DFT results

GeZrO3 (space group Pm-3m) was studied in MACE-MPA-0 (machine-learned potential), where its B0 equals 156 GPa.

Within WC, Mg3ZnO4 (space group Cmmm) is found to have a B0 of 161 GPa.

Within MACE-MPA-0 (machine-learned potential), Li2In2SSe3 (space group C2) is found to have a B0 of 31 GPa.

Sr2SnPbO6 (space group P4/mmm) was studied in SevenNet-l3i5 (machine-learned potential), where its B0 equals 119 GPa.

Within DFT (PBEsol), CdAg (space group Pm-3m) is found to have a B0 of 98 GPa.

Cu2InGaO4 (space group P-3m1) was studied in PBEsol+U, where its B0 equals 140 GPa.

GaAlN2 (space group P3m1) was studied in DFT-LDA, where its B0 equals 202 GPa.

Y3Sc4InN8 (space group Pm) was studied in MACE-MPA-0 (machine-learned potential), where its B0 equals 177 GPa.

SrAg4PbO4 (space group C2) was studied in MACE-MPA-0 (machine-learned potential), where its B0 equals 35 GPa.

InNbO4 (indium orthoniobate) (space group I-4m2) was studied in DFT (PBEsol), where its B0 equals 171 GPa. As measured, InNbO4 (P2/c) has a bulk modulus of 179 GPa (powder, synchrotron X-ray diffraction under pressure).

GeTe (space group Pnma) was studied in rev-vdW-DF2, where its B0 equals 29 GPa. Experimentally, GeTe (R3m) has a bulk modulus of 49.9 GPa.

Cs2Te3 (space group Cmc21) was studied in r2SCAN meta-GGA, where its B0 equals 11 GPa.

scheelite sodium rhenate(VII) was studied in SevenNet-l3i5 (machine-learned potential), where its B0 equals 24 GPa.

Within PET-OMat-S (machine-learned potential), Na2TaNbP4 (space group C2/m) is found to have a B0 of 57 GPa.

Within DFT (PBEsol), WRu (space group P-6m2) is found to have a B0 of 326 GPa.

Within SevenNet-l3i5 (machine-learned potential), zincblende SiGe is found to have a B0 of 79 GPa.

Within DFT (PBEsol), β′-AgZn is found to have a B0 of 114 GPa.

Within GFN1-xTB (tight binding), BAl3P2As2 (space group Pmm2) is found to have a B0 of 84 GPa.

Pb4SSe3 (space group Pmmm) was studied in PET-OMAD-S (machine-learned potential), where its B0 equals 49 GPa.

CrFe2 (space group Fmmm) was studied in SevenNet-l3i5 (machine-learned potential) (remark: doubtful: it relaxed to a cell whose proportions differ from the given one's by over 8%), where its B0 equals 122 GPa.

Within DFT (PBE), FePd3 (space group Pm-3m) (on the lattice of FeCo3) is found to have a B0 of 584 GPa. As measured, FePd3 (atomically ordered cubic (Cu3Au type), Pm-3m) has a bulk modulus of 183 GPa (high-pressure powder neutron diffraction).

rock-salt NbC (space group Fm-3m) was studied in r2SCAN meta-GGA, where its B0 equals 311 GPa. In experiments on it, the bulk modulus is 311 GPa (NaCl type).

W3Nb2 (space group Fmmm) was studied in PET-OMAD-S (machine-learned potential), where its B0 equals 224 GPa.

rutile-type silicon(IV) oxide was studied in PET-MAD-S 1.6 (machine-learned potential), where its B0 equals 289 GPa. Measurements on it find a bulk modulus of 314 GPa (stishovite, isothermal).

SrAu2 (space group P6/mmm) was studied in PBE+D3(BJ), where its B0 equals 58 GPa.

ZrVSi2 (space group Pmc21) was studied in PET-OMAD-S (machine-learned potential), where its B0 equals 152 GPa.

GdNiAl3 (space group I4mm) was studied in MACE-MPA-0 (machine-learned potential), where its B0 equals 84 GPa.

LaAs3O9 (space group C2221) was studied in SevenNet-l3i5 (machine-learned potential), where its B0 equals 50 GPa.

Within MACE-MPA-0 (machine-learned potential), SrAl2TiO6 (space group P4/mmm) (on the lattice of SrAl2HfO6) is found to have a B0 of 170 GPa.

Within PET-OMat-S (machine-learned potential), HfNbGa4 (space group Pmmm) is found to have a B0 of 103 GPa.

Within PET-OMat-S+D3(BJ) (machine-learned potential), WMo3S8 (space group Imm2) is found to have a B0 of 60 GPa.

Within DFT (PBEsol), NbP (niobium monophosphide) (space group I41md) is found to have a B0 of 203 GPa. In experiments on NbP (I41md), the bulk modulus is 207 GPa (synchrotron XRD in a diamond anvil cell).